crystal & space group & system & theory & remark & result & measured \\
\hline
Zr6AlGa2C3 & C2/m, monoclinic & - & DFT-HSE06 & - & formation energy from the elements -0.83 eV per atom & - \\
CrB-type CaSi & - & [100] axis strained uniaxially by -1% & DFT-PBEsol & - & room-temperature resistivity 30.0 μΩ-cm & unstrained CaSi (CrB type, Cmcm): resistivity = 61.8 μΩ cm (300 K, four-point van der Pauw) \\
LaPdMnGe2 & I-4m2 & at 10 GPa & DFT-PBEsol & - & density of states within about 0.2 eV of the Fermi energy 0.588 states/eV per atom; spin polarisation of the electronic states near the Fermi level -0.56 %; maximum site-projected spin moment 3.127 μ_B & - \\
Zr3S2Se4 & P-3m1, trigonal & +2% biaxial (0001) strain at constant perpendicular cell length & rVV10 & without LO-TO splitting & highest phonon wavenumber at q = 0 (without LO–TO splitting) 290 1/cm & - \\
C40 CrSi2 & - & [0001] axis strained uniaxially by -1.2% & MS1 & - & strain energy 2.147 meV/atom; stress along the uniaxial loading direction (positive for tension) -4.967 GPa & - \\
La3YO8 & Cm, monoclinic & - & DFT-PBEsol & doubtful & directionally averaged hole effective mass (harmonic mean) 2.159 mₑ & - \\
BaRh6Si4 & P-6m2 & - & PET-MAD-S 1.6 (machine-learned potential) & - & lowest zone-center optical phonon frequency (negative if imaginary) 100.6 1/cm & - \\
CaMnCoP2 & I-4m2, tetragonal & - & RPA@r2SCAN & doubtful: it includes the strain energy of another functional's geometry & formation energy from the elements -0.77 eV per atom & - \\
WZ InP & - & - & DFT-HSE06 & - & calculated E_gap 1.45 eV & InP (P63mc): band gap = 1.42 eV (nanostructure, 300 K, photoluminescence) \\
ZnS & P3m1, trigonal & applied [0001]–[1-100] shear of +3.6% & DFT-PBEsol & without LO-TO splitting & highest phonon wavenumber at q = 0 (without LO–TO splitting) 338 1/cm & unstrained ZnS (F-43m): highest zone-centre phonon = 277 cm⁻¹ (Raman scattering at room temperature) \\
BaS2 & I4/mcm & +0.5% biaxial strain in the (001) plane & PET-OMAD-S (machine-learned potential) & - & strain energy 0.335 meV/atom; average in-plane stress (σ_xx + σ_yy)/2 (tensile > 0) 0.402 GPa & - \\
Sb2AsSe & C2/m & - & DFT-r2SCAN & - & V/N 25.4 A^3/atom & - \\
Mg3AgGa2Al3 & P-62m & - & DFT-PBEsol & without LO-TO splitting & highest phonon wavenumber at q = 0 (without LO–TO splitting) 287 1/cm & - \\
TaV3C4 & Pm-3m, cubic & - & DFT-HSE06 & - & calculated E_gap 0.00 eV & - \\
Ag2GaBSSe3 & P1, triclinic & +2% biaxial (001) strain at constant perpendicular cell length & DFT-PBEsol & doubtful & direction-averaged optical dielectric constant 9.254; direction-averaged n(0) 3.042 & - \\
Ni2PdS4 & Cmmm, orthorhombic & under 12 GPa & optB88-vdW & - & V/N 14.3 A^3/atom & - \\
HfZrPtSe6 & P3m1, trigonal & biaxially strained by +0.5% in the (0001) plane & rVV10 & - & density of states within about 0.2 eV of the Fermi energy 0.102 states/eV per atom; strain energy 0.527 meV/atom; average in-plane stress (σ_xx + σ_yy)/2 (tensile > 0) 0.667 GPa & - \\
HfZrSbP & R3m, rhombohedral & - & MS-B86bl & - & density of states within about 0.2 eV of the Fermi energy 0.120 states/eV per atom & - \\
rock-salt HfC & Fm-3m & - & DFT-PBEsol & - & density of states within about 0.2 eV of the Fermi energy 0.144 states/eV per atom & - \\
VMo & Cmm2, orthorhombic & cell parameters taken from NbMo & MS2 & - & density of states within about 0.2 eV of the Fermi energy 1.149 states/eV per atom & - \\
B3 ZnO & - & [001] axis strained uniaxially by -2.4% & DFT-PBEsol & - & V/N 11.8 A^3/atom & unstrained ZnO (P63mc): volume = 11.90 Å³/atom (293 K, diffraction) \\
InPbI2Br & Cm & - & DFT-PBEsol & - & directionally averaged hole effective mass (harmonic mean) 0.698 mₑ; G_Hill 5.78 GPa; VRH Young's modulus 14.79 GPa; Poisson's ratio (Hill) 0.281; v_L (polycrystal) 1.843 km/s & - \\
CaMgSi2N4 & I-4 & - & DFT-r2SCAN & - & calculated E_gap 4.33 eV & - \\
Al5As4Sb & R3m, rhombohedral & - & DFT-r2SCAN & - & lowest zone-center optical phonon frequency (negative if imaginary) 47.35 1/cm & - \\